{"compound": "Y4Cu2Cd3", "space_group": "P2/m", "method": "phonons alone in r2SCAN, at 300 K", "electron MFP at room temperature (r²SCAN, incl. SOC correction if any) [nm]": 3.6, "phonon-limited electrical resistivity at room temperature (r2SCAN, including any spin-orbit correction) [uOhm cm]": 53.48}
{"compound": "rock salt SnTe(111) slab", "space_group": "Fm-3m", "method": "r2SCAN+rVV10", "surface energy [J m⁻²]": 0.4}
{"compound": "ZnCN2", "space_group": "R-3m", "method": "r2SCAN+rVV10", "bulk modulus B [GPa]": 129}
{"compound": "chalcostibite-type CuSbSe2(001) slab", "method": "r2SCAN+rVV10", "surface energy [J m⁻²]": 0.3}
{"compound": "Ge3P4", "space_group": "I-42m", "system": "temperature: 300", "method": "DFT (r2SCAN)", "phonon thermal conductivity κ_ph in the direction where it is highest, from the Boltzmann equation with r2SCAN at room temperature [W/(m K)]": 21.99, "κ_L (avg., isotopically pure, 300 K, r2SCAN-BTE) [W/(m K)]": 23.71, "four-phonon contribution to the total scattering rate of heat-carrying phonons at room temperature (BTE, r2SCAN) [%]": 5.0, "phonon mean free path at 50% cumulative lattice thermal conductivity at room temperature (BTE, r2SCAN) [nm]": 110.1, "lattice contribution to the thermal conductivity along a at room temperature (Boltzmann transport, r2SCAN functional) [W/(m K)]": 20.81, "b-axis κ_l at room temperature obtained by solving the BTE with the r²SCAN functional [W/(m K)]": 20.81}
{"compound": "CaIn2P2", "space_group": "P6_3/mmc", "method": "hybrid DFT (HSE06)", "computed direct band gap [eV]": 1.34, "computed band gap in the presence of spin-orbit coupling [eV]": 1.16}
{"compound": "cementite (Fe3C)", "space_group": "Pnma", "system": "(021) surface", "method": "DFT (r2SCAN)", "work function φ [eV]": 4.5}
{"compound": "MgAl2SiN4", "space_group": "Pmn2_1", "method": "hybrid DFT (HSE06)", "magnetization M [μB/atom]": 0.0}
{"compound": "BiMnS2Cl", "space_group": "Pnma", "method": "hybrid DFT (HSE06)", "computed bandgap [eV]": 2.7}
{"compound": "NaNdO2", "space_group": "I41/amd", "method": "DFT (r2SCAN)", "cell volume per atom [Å^3/atom]": 15}
{"compound": "AgMg2InS4", "space_group": "Cm", "method": "Boltzmann equation in r2SCAN", "proportion of κ_L due to wave-like phonon tunnelling at room temperature (Boltzmann equation, r2SCAN) [%]": 7.69, "maximum-to-minimum directional phonon thermal conductivity ratio at room temperature from the r²SCAN functional": 2.23, "lowest directional κ_L at room temperature (r2SCAN) [W/(m K)]": 1.15, "average frequency-normalised phonon broadening at room temperature at the r2SCAN level [%]": 3.1, "κ_l,avg (300 K, phonon BTE, r2SCAN) [W/(m K)]": 1.80}
{"compound": "ZnSO4", "space_group": "Cmcm", "method": "hybrid DFT (HSE06)", "phonon thermal conductivity in the direction of highest conductivity at room temperature from HSE06 Boltzmann transport calculations [W/(m K)]": 2.19}
{"compound": "CdAlSbTe", "space_group": "Pmn21", "method": "hybrid DFT (HSE06)", "computed direct band gap [eV]": 1.75, "computed band gap in the presence of spin-orbit coupling [eV]": 1.53, "mass density [g cm⁻³]": 5.04, "formation energy with respect to competing phases [meV/atom]": 11}
{"compound": "ordered ZnTe0.8S0.2", "space_group": "Imm2", "system": "temperature: 900, bands: hse06, doping: 19", "method": "Boltzmann transport at a constant relaxation time (r2SCAN's bands fitted to HSE06's, with spin-orbit coupling)", "thermopower at 900 K for 10¹⁹ cm⁻³ hole doping within the constant scattering time approximation [uV/K]": 376, "hole conductivity effective mass at 900 K and a carrier concentration of 10¹⁹ cm⁻³ [mₑ]": 0.55, "p-type complexity factor N_v*K* at 900 K and p = 10¹⁹ cm⁻³": 1.2, "power factor S²σ at optimal hole doping at 900 K for a relaxation time of 10 fs [μW/(cm K²)]": 16.8, "best-axis power factor S²σ at optimal hole doping at 900 K for a relaxation time of 10 fs [μW/(cm K²)]": 30.0, "peak σS² along the most favourable axis relative to σS² along the least favourable axis at equal p-type doping (900 K)": 6.3}
{"compound": "BaZn2Si2O7", "space_group": "Cmcm", "method": "r2SCAN's bands fitted to HSE06's (with spin-orbit coupling)", "band gap used in the calculation (HSE06 with spin-orbit coupling) [eV]": 5.27}
{"compound": "YWN2", "space_group": "P-1", "system": "temperature: 300, grain: 20", "method": "DFT (r2SCAN)", "remark": "without scattering by electrons", "phonon thermal conductivity κ_ph in the direction where it is highest, from the Boltzmann equation with r2SCAN at room temperature [W/(m K)]": 15.06, "κ_L (avg., isotopically pure, 300 K, r2SCAN-BTE) [W/(m K)]": 13.56, "lattice contribution to the thermal conductivity along a at room temperature (Boltzmann transport, r2SCAN functional) [W/(m K)]": 15.03, "b-axis κ_l at room temperature obtained by solving the BTE with the r²SCAN functional [W/(m K)]": 13.99, "c-axis phonon thermal conductivity κ_ph at room temperature (Boltzmann transport equation, r²SCAN meta-GGA) [W/(m K)]": 12.11}
{"compound": "keatite (SiO2)", "space_group": "P43212", "method": "r2SCAN+rVV10", "mass density [g cm⁻³]": 2.54, "formation energy with respect to competing phases [meV/atom]": 17, "E_coh per atom [eV per atom]": 6.54, "experimental value": "SiO2 (α): density 2.6 g/cm³; SiO2 (α-quartz, P3121): cohesive energy 6.41 eV per atom"}
{"compound": "La3In5O12", "space_group": "Pm", "method": "r2SCANh", "high-frequency dielectric constant": 4.31, "lowest optical phonon frequency at Γ [1/cm]": 66, "top of the phonon spectrum at Γ with the LO–TO correction applied [1/cm]": 651}
{"compound": "C4H7AsO2S2", "space_group": "Fdd2", "method": "r2SCAN+rVV10", "cell volume per atom [Å^3/atom]": 10, "experimental value": "volume 10.78 Å³/atom (122 K, diffraction)"}
{"compound": "BaCd2O3", "space_group": "Imm2", "method": "hybrid DFT (HSE06)", "computed direct band gap [eV]": 2.42, "computed band gap in the presence of spin-orbit coupling [eV]": 1.65}
{"compound": "Sb2Se3", "space_group": "P21/c", "method": "HSE06, with r2SCAN's spin-orbit correction", "computed bandgap of the photodiode absorber [eV]": 1.42}
{"compound": "Ruddlesden–Popper Sr3Ti2O7", "space_group": "I4/mmm", "method": "hybrid DFT (HSE06)", "static dielectric constant ε_0": 161, "experimental value": "static permittivity 57.9 (ceramic, at 2.5 GHz)"}
{"compound": "BeAl2SiN4", "space_group": "Pc", "method": "DFT (r2SCAN)", "heat of formation [eV per atom]": -1.5}
{"compound": "Rb2CrO4", "space_group": "Pnma", "method": "phonons at Γ and the response to a field (r2SCAN)", "static dielectric constant ε_s (AMSET input)": 6.6, "effective polar optical phonon energy [meV]": 24}